First-principles data

Within r2SCAN with independent particles and HSE06's gap, CuAlSi2As4 (I-4) (gap: HSE06, wavelength: 589, thickness: 500) is found to have an electronic permittivity by independent particles of 11.20.
monoclinic BiCdO₂I (P2₁/m, monoclinic) was studied in r2SCAN+D4, where its computed excess of a free layer's least direct gap over its band gap equals 0.00 eV, its depth of a free layer's highest filled level below the vacuum's equals 6.04 eV, its step in the vacuum level across a free layer equals 0.00 eV, its computed excess of a free layer's band gap over the crystal's equals -0.18 eV and its net moment of a free layer equals 0 μB per nm².
Within rev-vdW-DF2, rhombohedral (CF₄)(ClF) (R3m, rhombohedral) is found to have a formation energy of -1.47 eV/atom.
Within r²SCAN, CsBiO2 (C2/c) is found to have a mean electron effective mass of 0.99 m_e.
Within r2SCAN+rVV10, CsAg3Se2 (C2/m) is found to have a density-of-states mass of the electrons of 0.19 mₑ, an electron mass in the lightest direction of 0.20 mₑ, an electron mass in the heaviest direction of 0.22 mₑ, an electrons' distance to the next band at their edge of 1.31 eV, a density-of-states mass of the holes of 2.12 mₑ and a hole mass in the lightest direction of 0.25 mₑ.
Within PET-OMat, W2ReSi2 (P4/mbm) is found to have a rise of pressure for each kelvin at fixed volume and 300 K by a learned potential of 3.07 MPa/K.
Within strained cells' stresses (r2SCAN+rVV10), 2H-SnS2 (P-3m1) (temperature: 600, carriers: electrons, doping: 20) is found to have a longitudinal modulus, as AMSET was given it of 66 GPa.
rhombohedral K₆HCl₃ (R3m, rhombohedral) was studied in r2SCAN+rVV10, where its density equals 1.55 g/cm³, its energy above competing phases equals 33 meV/atom, its cohesive energy equals 2.58 eV/atom and its states at Fermi level equals 0.16 per eV per atom.
cubic Fe₃GaH (Pm3̄m, cubic) (double counting: fixed, kelvin: 600) was studied in PBEsol+DMFT at 600 K with a fixed double counting, paramagnetic, where its paramagnet's gap by DMFT equals 0.0 eV, its mass enhancement by DMFT equals 4.5, its electronic heat capacity coefficient γ by DMFT, per formula unit equals 132.1 mJ/(mol K²), its paramagnet's largest lasting local moment along one axis by DMFT equals 1.7 μB and its largest instantaneous local moment along one axis by DMFT equals 2.26 μB.
tetragonal YNi₂Be₂C (I4/mmm, tetragonal) was studied in r²SCAN, where its formation energy equals -0.24 eV/atom.
In the lab, Ca(OH)2 (P-3m1) shows a density of 2240 kg/m³ (hexagonal, 298 K). Within HSE06+D3, trigonal Ca(OH)₂ (P3̄m1, trigonal) is found to have a computed least direct gap of 6.18 eV, a density of 2.36 g/cm³ and an energy above competing phases of -43 meV/atom.
cubic Mn₃GeH (Pm3̄m, cubic) was studied in r²SCAN, where its largest atomic moment equals 2.96 μB, its magnetisation equals 0.00 T, its size of the spin polarisation at Fermi level equals 0.0 % and its lead of parallel spins over the best other order equals -71 meV per magnetic atom.
tetragonal CsAlH₄ (I4₁/amd, tetragonal) was studied in HSE, where its computed least direct gap equals 5.49 eV.
tetragonal Pb(BF₄)₂ (P4̄, tetragonal) was studied in r2SCAN+rVV10, where its volume equals 12.7 Å³/atom.
rhombohedral ScNb₃Ru₄ (R3̄m, rhombohedral) was studied in r²SCAN, where its formation energy equals -0.41 eV/atom.
orthorhombic K₂Au₃Pb (Pmma, orthorhombic) was studied in DFT-LDA, where its net magnetic moment equals 0.00 μB/atom.
Mn2As (P4/nmm) was studied in r²SCAN (remark: the magnetic order is undecided), where its net magnetic moment equals 0.00 μB/atom.
Within r2SCAN, from the Fermi surface, triclinic Ta₃Ru₄Rh₂B₆ (P1, triclinic) is found to have a mean plasma frequency of 1.51 eV.
When TlFeS2 (C2/m) is measured, the ordered moment is 1.85 μB (for Fe). Within r2SCAN+rVV10, TlFeS2 (C2/m) is found to have a largest atomic moment of 3.14 μB, a magnetisation of 0.00 T and a lead of parallel spins over the best other order of -554 meV per magnetic atom.
cubic CaAs (Fm3̄m, cubic) was studied in r²SCAN (remark: the magnetic order is undecided), where its net magnetic moment equals 0.23 μB/atom.
Within r2SCAN with independent particles and HSE06's gap, where absorption reaches 1 per μm, rhombohedral Hg₃BO₃ (R3̄c, rhombohedral) (remark: by direct transitions alone, 0.22 eV above the indirect gap) is found to have a photon energy at which absorption reaches 1 per μm of 3.89 eV.
Within r2SCAN+rVV10, tetragonal TlFeO₂ (I4̄2d, tetragonal) is found to have a density of 7.54 g/cm³ and a cohesive energy of 4.58 eV/atom.
Within r2SCAN+rVV10, NaNbTe2 (P-6m2) is found to have a computed band gap of 0.51 eV.
CuHgTeI (R3m) was studied in r2SCAN+rVV10, where its net magnetic moment equals 0.00 μB/atom.